First-principles data

At the r2SCAN+rVV10 level, SnCdTe2 (R-3m) (constrained to the PbSnTe2 lattice) shows a D(E) averaged from about 0.2 eV below to about 0.2 eV above EF of 0.122 states/eV per atom. According to r2SCAN+rVV10, Ba3P2O2Se6 (P-3m1) (remark: doubtful) has a harmonic average of the effective mass of holes over crystal directions of 0.616 mₑ. According to DFT-r2SCAN, Sn2Ge3S2Se3 (R3m) (at 0.5 GPa) (remark: without LO-TO splitting) has a top zone-centre optical mode of 257 1/cm. At the HSEsol level, aluminum antimonide (P63/mmc) (biaxially strained by +2% in the (0001) plane, cell otherwise fixed) shows a theoretical band gap of 0.00 eV. As measured, unstrained AlSb (phase not stated) has a band gap of 1.6 eV (indirect, conduction minimum near X). According to MACE-MPA-0 (machine-learned potential), TlRbS5 (Cm) (remark: doubtful: it relaxed to a cell whose proportions differ from the given one's by over 8%) has an average volume per atom of 32.9 Å3/atom. At the DFT-PBEsol level, Ca4TeSeF4 (Cmmm) ((001) biaxial strain, ε = +2%) (remark: without LO-TO splitting) shows a top zone-centre optical mode of 372 1/cm. According to DFT-PBEsol, Zn2Si2PAs3 (C2) (remark: without LO-TO splitting) has a top zone-centre optical mode of 452 1/cm. According to WC, Ga5Sb3N6As2 (P3m1) (remark: doubtful: it includes the strain energy of another functional's geometry) has a formation energy of 0.11 eV per atom. According to HISS+SOC, PbZrZnO5 (P-1) has a theoretical smallest direct gap of 3.545 eV. At the DFT-PBEsol level, SnInCu (P2/m) shows a D(E) averaged from about 0.2 eV below to about 0.2 eV above EF of 0.318 states/eV per atom, an intraband plasma frequency ωp (isotropic average) of 6.904 eV and an orientationally averaged ρλ figure of merit of 11.49 10⁻¹⁶ Ω m². According to HSE12s, Y3CuAl3Sn2 (P-62m) has a theoretical band gap of 0.00 eV. According to DFT-PBEsol, SnRuMg (Pmmm) (constrained to the MgRuGa lattice) has a min. optical phonon freq. at Γ (imag. as negative) of 113.5 1/cm. At the DFT-r2SCAN level, CdHgSTe (Pmm2) shows a formation energy of -0.42 eV per atom. At the DFT-HSE06 level, GaInNb4Hf4 (Cmmm) shows a theoretical band gap of 0.00 eV. According to DFT-PBEsol, Bi2BeKCs3 (R3m) has an average volume per atom of 48.1 Å3/atom. At the mBEEF level, IrSnTe4 (C2/m) (remark: doubtful: it includes the strain energy of another functional's geometry) shows a formation energy of -0.23 eV per atom. According to DD-RSH-CAM, Ba4SiGeS4Se4 (Pm) (+1.5% strain along [010], no Poisson relaxation) has a theoretical band gap of 3.91 eV. At the DFT-r2SCAN level, Ir2HfB2 (I4/mmm) shows a volumetric mass density of 15.78 g/cm³, a mean NN distance of 2.218 angstrom, a length of lattice vector a of 3.791 angstrom, a c lattice constant of 8.562 angstrom and an Ir-site bond length averaged over the 4 nearest neighbours of 2.244 angstrom. According to DFT-r2SCAN, MnBaGe (P4/nmm) (remark: doubtful: this method may have relaxed the cell to another structure than the given one) has an average volume per atom of 32.1 Å3/atom. Experimentally, MnBaGe (P4/nmm) has a volume of 26.93 Å³/atom (diffraction). At the DFT-HSE06 level, SrAgIn (Imm2) (remark: without LO-TO splitting) shows a top zone-centre optical mode of 132 1/cm. At the MGGAC level, OsNaCsO4 (I-4) ((100) biaxial strain, ε = -1.5%) shows a theoretical smallest direct gap of 1.834 eV. According to BEEF-vdW, TiNb2Ga (P42/mmc) has a formation energy of -0.21 eV per atom. At the PET-MAD-S 1.6 (machine-learned potential) level, Al5Ru3 (Cmm2) (remark: without LO-TO splitting) shows a top zone-centre optical mode of 405 1/cm. According to DFT-PBEsol, K2Sb2STe2Se (P1) has an average volume per atom of 34.3 Å3/atom.